First-principles data

## YRuSi [P4/nmm]
r2SCAN results
formation energy: -0.9 eV/atom

## monoclinic B<sub>3</sub>Cd<sub>5</sub>FO<sub>9</sub> [Cm]
r2SCAN results
formation energy: -2.0 eV/atom

## cubic OsSc<sub>2</sub>Zn [Fm-3m]
r2SCAN results
formation energy: -0.5 eV/atom

## monoclinic potassium difluoroiodate [P2<sub>1</sub>]
r²SCAN+rVV10 results
formation energy: -1.6 eV/atom
experiment: KIO2F2 (Pca21): formation enthalpy = -876.5 kJ/mol (298 K, solution calorimetry)

## NiRhSb [P4/nmm]
r2SCAN results
formation energy: -0.3 eV/atom

## InSn2Br5 [I4/mcm]
r2SCAN results
formation energy: -0.8 eV/atom

## trigonal PbS<sub>4</sub>SnTa<sub>2</sub> [P-3m1]
PBE results
formation energy: -0.9 eV/atom

## SrMgCd2 [Cmcm]
PBE results
formation energy: -0.2 eV/atom

## Li2MgSiSe4 [I-4]
r2SCAN results
formation energy: -1.1 eV/atom

## tetragonal NaTe<sub>4</sub>Tl<sub>3</sub> [I422]
r²SCAN+rVV10 results
formation energy: -0.4 eV/atom

## tetragonal AcAl<sub>2</sub>LaO<sub>6</sub> [P4/mmm]
r2SCAN results
formation energy: -3.6 eV/atom

## orthorhombic Nb<sub>6</sub>ZnZr [Pmmm]
r2SCAN results
formation energy: 0.0 eV/atom

## tetragonal LaN<sub>2</sub>SeTa [P4mm]
r2SCAN results
formation energy: -1.6 eV/atom

## hexagonal AlLaSi [P6<sub>3</sub>/mmc]
r2SCAN results
formation energy: -0.7 eV/atom

## LiTlI2 [P63/mmc]
r²SCAN+rVV10 results
formation energy: -1.0 eV/atom

## anticotunnite lithium sulfide
r²SCAN+rVV10 results
formation energy: -1.5 eV/atom
experiment: Li2S (Fm-3m): formation enthalpy = -1.52 eV/atom (298 K, thermochemical tables)

## rocksalt tin monophosphide
PBEsol results
formation energy: -0.1 eV/atom

## Th2Si(P2O7)3 [P21/m]
r2SCAN results
formation energy: -2.8 eV/atom

## cubic BeGeLi [F-43m]
PBEsol results
formation energy: 0.0 eV/atom

## BaPdH2 [I4/mcm]
PBEsol results
formation energy: -0.6 eV/atom

## triclinic CsFO<sub>3</sub>W [P1]
r2SCAN results
formation energy: -2.6 eV/atom

## ScZrN2 [I41/amd]
r2SCAN results
formation energy: -2.1 eV/atom

## CsScI3 [P63/mmc]
vdW-DF-cx results
formation energy: -1.4 eV/atom

## tetragonal Al<sub>2</sub>LiSbSe<sub>2</sub> [I-4m2]
r²SCAN+rVV10 results
formation energy: -0.8 eV/atom